First-principles data

Crystal	Symmetry	Case	Theory	Remark	Result	experiment
ordered Ti2Te2.5S0.5	C2/m	using the Zr4Te5S cell parameters	r2SCAN meta-GGA	-	electronic density of states near the Fermi level (within about 0.2 eV) 0.570 states/eV per atom	-
ordered OsSbTe0.5S0.5	P-1	under uniaxial strain of -3.6% in the [010] direction	BLYP	-	computed band-gap energy 0.68 eV	-
MoFeGa	Imm2	spins up-up-down	GGA-PBEsol	-	magnetic moment 0.00 μB/atom	-
C10H4Cl4N2O2	C2/c	at 1.5 GPa	MACE-MPA-0+D3(BJ) (machine-learned potential)	without LO-TO splitting	highest optical phonon frequency at Γ 3055 cm⁻¹	-
Co1 Cu4 Nb1	F-43m	+1.5% (001) biaxial strain	r2SCAN meta-GGA	doubtful: the average over energy may be far from the value at the Fermi level itself, and can even change the other way	electronic density of states near the Fermi level (within about 0.2 eV) 0.376 states/eV per atom	-
Ir7 Ni1	I4/mmm	-	GFN1-xTB (tight binding)	-	average volume per atom 14.9 Å3/atom	-
Al4 Hf2 Y1	I4/mmm	+1.6% biaxial (001) strain at constant perpendicular cell length	HSE06 hybrid DFT	-	computed band-gap energy 0.00 eV	-
Ba1 O6 Rh1 Sc1	P312	-	PBEsol+DMFT	-	maximum long-time d-shell magnetic moment in the paramagnetic phase 0.624 Bohr magnetons; largest unscreened (instantaneous) d-shell local moment 1.665 Bohr magnetons	-
Ca1 Se3 Sr2	Cmcm	[001]–[010] shear strain: +2.25%	r2SCAN meta-GGA	-	computed band-gap energy 2.14 eV	-
ordered Ga0.5Al0.5Se0.875S0.125	P3m1	-	rVV10	without LO-TO splitting	highest optical phonon frequency at Γ 441 cm⁻¹	-
Ge1 Ir1 Sr2	R3m	-	GGA-PBEsol	-	average volume per atom 32.1 Å3/atom	-
molybdenum digermanide (MoGe2)	P6_222	-1.5% (0001) biaxial strain	GGA-PBEsol	-	average volume per atom 14.5 Å3/atom	unstrained MoGe2 (Pnma): volume 15.65 Å³/atom (diffraction)
Al2 Pd5 Y1	I4/mmm	-	PBEsol+SOC	-	computed band-gap energy 0.00 eV	-
Be3 Hg1 S4	P-43m	using the Be3HgSe4 cell parameters	GGA-PBEsol	-	C44 37.32 GPa; Poisson's ratio (Voigt–Reuss–Hill average) 0.179; longitudinal acoustic velocity (polycrystalline average) 4.789 km/s; polycrystalline shear wave velocity 2.994 km/s; θ_D from the mean sound velocity 364.4 K	-
ordered In0.5Al0.5Te	Cm	-	DFT-LDA	doubtful: it includes the strain energy of another functional's geometry	ΔE_f -0.28 eV/atom	-
Fe1 O1 Pd1 Te1	Pmmn	parallel spin configuration	optB86b-vdW	-	electronic density of states near the Fermi level (within about 0.4 eV) 0.779 states/eV per atom; spin polarisation of the electronic states near the Fermi level -35.13 %; maximum site-projected spin moment 2.858 Bohr magnetons	-
SnTa2O6	C2/c	-	r2SCAN meta-GGA	-	ΔE_f -2.77 eV/atom	-
C1 F1 N1	Pmmn	at 1.5 GPa	HSE06+D3	-	computed minimum direct band gap 7.067 eV; harmonic mean of the directional hole effective masses 1.730 m0	-
Ca1 Sb1 Te3	R-3	-	N12	-	harmonic mean of the directional hole effective masses 0.328 m0	-
antimony trisulfide (Sb2S3)	R-3c	-	PBE0	-	computed band-gap energy 2.28 eV	Sb2S3 (orthorhombic): band gap 1.7 eV (0 K, approximate)
Co1 Mn5	Pmmm	-	TASK	-	electronic density of states near the Fermi level (within about 0.2 eV) 0.910 states/eV per atom	-
Co4 Cr1	I4/m	-	MACE-MPA-0 (machine-learned potential)	-	C44 164.5 GPa; Poisson's ratio (Voigt–Reuss–Hill average) 0.265; longitudinal acoustic velocity (polycrystalline average) 6.533 km/s; polycrystalline shear wave velocity 3.694 km/s; θ_D from the mean sound velocity 553.3 K	-
niobium dioxide (NbO2)	P6_3/mmc	-	r2SCAN+D3(BJ)	-	average volume per atom 12.2 Å3/atom	NbO2 (I41/a): volume 11.71 Å³/atom (diffraction)
Al1 Co2 Ir2 Ti2 Zn1	P-4m2	-	r2SCAN meta-GGA	-	ΔE_f -0.73 eV/atom	-
Fe2 Mn1 Ti3	P4/mmm	-	TM	-	ΔE_f -0.37 eV/atom	-
silver dicyanamide (AgC2N3)	Cmcm	-	DFT-LDA	doubtful	harmonic mean of the directional hole effective masses 1.035 m0	-
Ge7 Y3	Cmmm	-	PET-OMat-S (machine-learned potential)	-	polycrystalline shear modulus in the Voigt-Reuss-Hill approximation 36.36 GPa; E_Hill 93.13 GPa; Poisson's ratio (Voigt–Reuss–Hill average) 0.281; longitudinal acoustic velocity (polycrystalline average) 4.399 km/s; polycrystalline shear wave velocity 2.428 km/s; θ_D from the mean sound velocity 292.6 K	-
C4 Nb1 Ru5	P4/mmm	-	TM	-	ΔE_f 0.70 eV/atom	-
Ag1 In1 Sr1	P-62m	-	vdW-DF2	-	electronic density of states near the Fermi level (within about 0.2 eV) 0.648 states/eV per atom	-
Fe1 Ga1 Y1	P4/nmm	-1% (110) biaxial strain	rMS-RPBEl	-	average volume per atom 18.8 Å3/atom	-
In3As2Sb	P-3m1	-2.4% uniaxial strain along [0001]	AM05	-	electronic density of states near the Fermi level (within about 0.2 eV) 0.475 states/eV per atom	-
hafnium silicate (HfSiO4)	Cmmm	-	GGA-PBEsol	-	lowest optical-branch frequency at the BZ center (negative for an imaginary mode) 141.8 cm⁻¹; mean clamped-ion dielectric constant 4.320; static refractive index n(0) averaged over directions 2.078	HfSiO4 (phase not stated): electronic permittivity 3.8